Computed values

Within r2SCAN+rVV10, Cs2NaCrAs2 in Ibam is found to have a mean atomic volume of 30.4 Å³/atom.
Within r²SCAN, EuPdTl2 in Cmcm is found to have a mean atomic volume of 24.9 Å³/atom. Measurements on EuPdTl2 (Cmcm) find a volume of 24.55 Å³/atom (diffraction).
ZrTiNi in P4/nmm was studied in r²SCAN, where its mean atomic volume equals 17.3 Å³/atom.
Ca3Ga3Ge2Ru in P-62m was studied in r²SCAN, where its mean atomic volume equals 20.0 Å³/atom.
Within r²SCAN, Zr2NiRh in P21/m is found to have a mean atomic volume of 17.4 Å³/atom.
Ag5In5Sr2 in Pmmm was studied in r²SCAN, where its mean atomic volume equals 23.9 Å³/atom.
Within r2SCAN+U+rVV10, AmCr2F12 in P-1 is found to have a mean atomic volume of 12.9 Å³/atom.
Mo3Ta in Imma was studied in r²SCAN, where its mean atomic volume equals 16.1 Å³/atom.
Within r²SCAN, Cr5B3 in I4/mcm is found to have a mean atomic volume of 9.0 Å³/atom. Experiment gives it a volume of 9.18 Å³/atom (diffraction).
Within r²SCAN, MoNbTa2 in F-43m is found to have a mean atomic volume of 17.3 Å³/atom.
SrIn2Ge in P4/mmm was studied in r²SCAN, where its mean atomic volume equals 26.1 Å³/atom.
Within r2SCAN+rVV10, Ac3LaNa4Te8 in R-3m is found to have a mean atomic volume of 35.8 Å³/atom.
B3O9Sr3V in R-3 was studied in r2SCAN+U, where its mean atomic volume equals 11.8 Å³/atom.
Ti6ZnIn in P4/mmm was studied in r²SCAN, where its mean atomic volume equals 17.1 Å³/atom.
Ag8Ca3Sr in R3m was studied in r²SCAN, where its mean atomic volume equals 22.6 Å³/atom.
Within r²SCAN, CoCuGa2La in P4/nmm is found to have a mean atomic volume of 18.0 Å³/atom.
Within r²SCAN, AsCaSc in P4/nmm is found to have a mean atomic volume of 23.5 Å³/atom.
Within r²SCAN, Ba8GeIn2 in C2/m is found to have a mean atomic volume of 45.3 Å³/atom.
Within r2SCAN+U, Li12Mn2O9 in P1 is found to have a mean atomic volume of 9.7 Å³/atom.
Within r2SCAN+rVV10, Ba2Sr3LaTe6 in C2/m is found to have a mean atomic volume of 38.1 Å³/atom.
Within r2SCAN+rVV10, C14H24Cu2O22 in P-1 is found to have a mean atomic volume of 8.1 Å³/atom.
GeLa2Ni9 in Cmmm was studied in r²SCAN, where its mean atomic volume equals 14.2 Å³/atom.
Within r²SCAN, Ca3Ni in Pnma is found to have a mean atomic volume of 32.3 Å³/atom.
Within r2SCAN+U, Sr(VO)2(PO4)2·4H2O in Cc is found to have a mean atomic volume of 9.5 Å³/atom. Measurements on it find a volume of 9.52 Å³/atom (diffraction).
CrGaNb6 in Pm-3 was studied in r²SCAN, where its mean atomic volume equals 17.1 Å³/atom.
SrCa2Au4 in Immm was studied in r²SCAN, where its mean atomic volume equals 25.5 Å³/atom.
Within r²SCAN, As3C3Nb2Zr4 in C2/c is found to have a mean atomic volume of 15.7 Å³/atom.
La2Mn2Zn15 in R-3m was studied in r²SCAN, where its mean atomic volume equals 16.4 Å³/atom.
Within r2SCAN+rVV10, C6H12N10O3 in P-1 is found to have a mean atomic volume of 9.1 Å³/atom. Measurements on C6H12N10O3 (P-1) find a volume of 9.40 Å³/atom (296 K, diffraction).
Cs3HoPm2S6 in C2/m was studied in r2SCAN+rVV10, where its mean atomic volume equals 29.7 Å³/atom.
F6NaPu2 in I4/mmm was studied in r²SCAN, where its mean atomic volume equals 15.3 Å³/atom.
Within r²SCAN, Ce2Zn3Ge6 in Cmcm is found to have a mean atomic volume of 19.9 Å³/atom. Measurements on it find a volume of 19.92 Å³/atom (293 K, diffraction).